Computed values

Sc2InAlN4 [Cmmm] by PET-OMat-S (machine-learned potential) -> average volume per atom 11.2 Å^3/atom
K2ClBr [No. 166] by DFT-LDA -> calculated band-gap energy 4.64 eV
InGa5Te3Se3 [No. 8], uniaxial strain ∥ [010]: +2% by PET-OMAD-S+D3(BJ) (machine-learned potential) -> average volume per atom 26.0 Å^3/atom
Ga3Al2N3P2 [R3m] by r²SCAN -> average volume per atom 14.4 Å^3/atom
YAlWS6 [No. 149] by DFT-LDA (remark: doubtful: it includes the strain energy of another functional's geometry) -> formation energy from the elements -1.06 eV/atom
Ba3In2O6 [No. 139], [110] axis strained by +2%, remaining dimensions unchanged by HSE -> calculated band-gap energy 2.02 eV; vs observed: unstrained Ba3In2O6 (tetragonal, I4/mmm): band gap 2.8 eV (powder)
Al4P3As [No. 115] by GGA-PBEsol (remark: without LO-TO splitting) -> highest phonon wavenumber at q = 0 (without LO–TO splitting) 458 cm-1
MgV2I6 [No. 12] by PET-OMat-S+D3(BJ) (machine-learned potential) -> VRH shear modulus G 12.52 GPa, modulus of elasticity (Hill average) 31.73 GPa, Poisson's ratio (Voigt–Reuss–Hill average) 0.267
alpha-Al4SiC4, uniaxial strain ∥ [1-100]: +1% by MS2 -> average volume per atom 11.3 Å^3/atom; vs observed: unstrained Al4SiC4 (P63mc): volume 11.20 Å³/atom (298 K, diffraction)
InAl2P2Sb [No. 119] by SCAN -> electron effective mass m* 0.37 m₀
Hf2TiSe3S3 [No. 1], pressure: 3 GPa by rVV10 -> lowest zone-center optical phonon frequency (negative if imaginary) 57.49 cm-1
BaAu2SnTe4 [I222] by GGA-PBEsol (remark: without LO-TO splitting) -> highest phonon wavenumber at q = 0 (without LO–TO splitting) 178 cm-1